We ran HSE06+D3 on α-bismuth selenide and found that its calculated direct band gap is 0.58 eV. Measurements on it find a band gap of 0.27 eV (tetradymite, 298 K). We ran HSE06, corrected for spin-orbit coupling on C14 HfAl2 [P63/mmc] and found that its formation energy from the elements is -0.5 eV/atom. We ran optB88-vdW on rocksalt europium telluride and found that its formation energy from the elements is -1.8 eV/atom. In the lab, it shows a formation enthalpy of -389.9 kJ/mol. We ran revPBE on manganese(II) iodide (MnI2) [P-3m1] (remark: it relaxed far from the starting structure) and found that its calculated direct band gap is 1.83 eV. Measurements on MnI2 (P-3m1) find a band gap of 4.4 eV (film, 1 layer, scanning tunnelling microscopy and spectroscopy). We ran r2SCAN+D3 on Gd1 Ni1 [Cmcm] and found that its formation energy from the elements is -0.3 eV/atom. Measurements on Gd1 Ni1 (Cmcm) find a formation enthalpy of -60 kJ/mol (by direct synthesis calorimetry). We ran r2SCAN+D4 on TiBe12 [I4/mmm] and found that its a is 7.306 Å and its lattice constant c is 4.142 Å. As measured, TiBe12 (I4/mmm) has a = 7.376, c = 4.2 Å (powder, 303 K, X-ray diffraction). When Ba1 Gd2 O5 Zn1 [Pnma] is calculated with HSE06+D3, the average volume per atom is 14 A^3/atom. In the lab, Ba1 Gd2 O5 Zn1 (Pnma) shows a volume of 14.36 Å³/atom (diffraction). When kyawthuite (bismuth antimonate) [C2/c] is calculated with vdW-DF3-opt2 (remark: without LO-TO splitting), the top zone-centre optical mode is 716 cm-1. In the lab, BiSbO4 (C2/c) shows a highest zone-centre phonon of 783 cm⁻¹ (powder, Raman). When ε-FeSi [P213] is calculated with GGA-PBE, the shear modulus of a randomly oriented polycrystal is 142 GPa, the tensile modulus (isotropic) is 350 GPa, the ν (polycrystalline) is 0.233, the elastic stiffness coefficient c11 is 384 GPa, the elastic stiffness coefficient c12 is 136 GPa and the elastic stiffness coefficient c13 is 136 GPa. Experimentally, FeSi (P213) has a shear modulus of 116.5 GPa (ultrasonic interferometry with synchrotron X-rays), a Young's modulus of 310 GPa, a C11 of 316.7 GPa (single crystal, 300 K) and a C12 of 105.8 GPa (single crystal, 6.5 K, ultrasonic pulse-echo). When neodymium orthoferrite (NdFeO3) [Pnma] is calculated with HSE, the a is 5.615 Å, the lattice parameter b is 7.762 Å and the lattice constant c is 5.438 Å. Experimentally, it has a = 5.589, b = 7.762, c = 5.449 Å (293 K, diffraction, on the paper's own axes). We ran HSE06+D3 on T′-phase neodymium cuprate (remark: 4f levels left out) and found that its calculated E_g is 2.4 eV. We ran MS2 on B27 iron monoboride and found that its shear modulus of a randomly oriented polycrystal is 177 GPa, its tensile modulus (isotropic) is 433 GPa, its ν (polycrystalline) is 0.223, its elastic stiffness coefficient c11 is 412 GPa, its elastic stiffness coefficient c12 is 204 GPa and its elastic stiffness coefficient c13 is 121 GPa. Measurements on it find a Young's modulus of 343 GPa (298 K) and a Poisson's ratio of 0.15.